First-principles data

ordered Cs0.5K0.5Cl (space group Cmcm, orthorhombic)
functional: PET-MAD-S 1.6 (machine-learned potential)
G_VRH: 7.33 GPa
E_Hill: 19.01 GPa
VRH Poisson's ratio: 0.297
polycrystalline P-wave velocity: 3.003 km s⁻¹
transverse elastic wave velocity in the polycrystal: 1.615 km s⁻¹
Debye temperature (elastic): 162.7 K

NiAs-type molybdenum mononitride (space group P63/mmc, hexagonal)
functional: GGA-PBE
N(E) within ~0.2 eV of EF: 0.838 states/eV per atom
G_VRH: 118.2 GPa
E_Hill: 317.6 GPa
elastic constant C11: 544.0 GPa
elastic constant C12: 242.3 GPa
elastic constant C13: 226.1 GPa
observed: MoN (P63mc): shear modulus 190 GPa (ultrasonic sound velocities)

PbTiCl6 (space group R3, rhombohedral)
functional: vdW-DF2
remark: without LO-TO splitting
maximum zone-center phonon frequency (no LO-TO splitting): 298 cm^-1

SnSTe (space group P3m1), +2% uniaxial strain along [0001]
functional: r2SCAN+D3(BJ)
N(E) within ~0.4 eV of EF: 0.268 states/eV per atom
strain-induced change in total energy: 0.772 meV per atom
uniaxial stress σ (positive in tension): 0.437 GPa

Ni2Al5 (space group I4/mmm, tetragonal), uniaxial [110] strain of -1.2%
functional: DFT-LDA
calculated VBM–CBM gap: 0.00 eV

orthorhombic barium metatitanate, external pressure of 2.5 GPa
functional: DFT-LDA
calculated VBM–CBM gap: 1.98 eV
observed: BaTiO3 (tetragonal perovskite) at ambient pressure: band gap 3.2 eV (approximate value)

TiNb2N3 (space group I4/mmm, tetragonal)
functional: PET-OMat-S (machine-learned potential)
E_form: -1.21 eV/atom

wurtzite aluminum monophosphide
functional: GGA-PBEsol
cell volume per atom: 20.5 A^3/atom